When the (110) surface of Ru2RhAl3 (P4/mmm) (6.3 Å film) is calculated with r²SCAN+D3(BJ), the vacuum work function is 4.78 eV.
When the (10-10) surface of AlCo$_{2}$Si$_{2}$ (P-3m1) (6.7 Å film) is calculated with v2-sregTM, the vacuum work function is 4.82 eV.
We ran DFT (r2SCAN) on the (110) surface of Sc3Rh2Al (P4/mmm) (9.1 Å film) and found that its vacuum work function is 3.96 eV.
When the (100) surface of GaRhLa (P4/nmm) (10.7 Å film) is calculated with mBEEF, the vacuum work function is 3.31 eV.
When the (0001) surface of hcp Sn (P6$_{3}$/mmc) (10.7 Å film) is calculated with DFT (r2SCAN), the vacuum work function is 4.28 eV. When Sn (I41/amd) is measured, the work function is 4.42 eV.
When the (0001) surface of Au3In3Sb (R-3) (11.2 Å film) is calculated with r²SCAN+D3(BJ)-ATM, the vacuum work function is 4.26 eV.
When the (001) surface of Mo$_{2}$WNb$_{3}$ (Imma) (13.6 Å film) is calculated with DFT (PBEsol), the vacuum work function is 4.65 eV.
When the (110) surface of AuRhMg$_{2}$ (Fm-3m) (8.9 Å film) is calculated with DFT (LDA), the vacuum work function is 4.14 eV.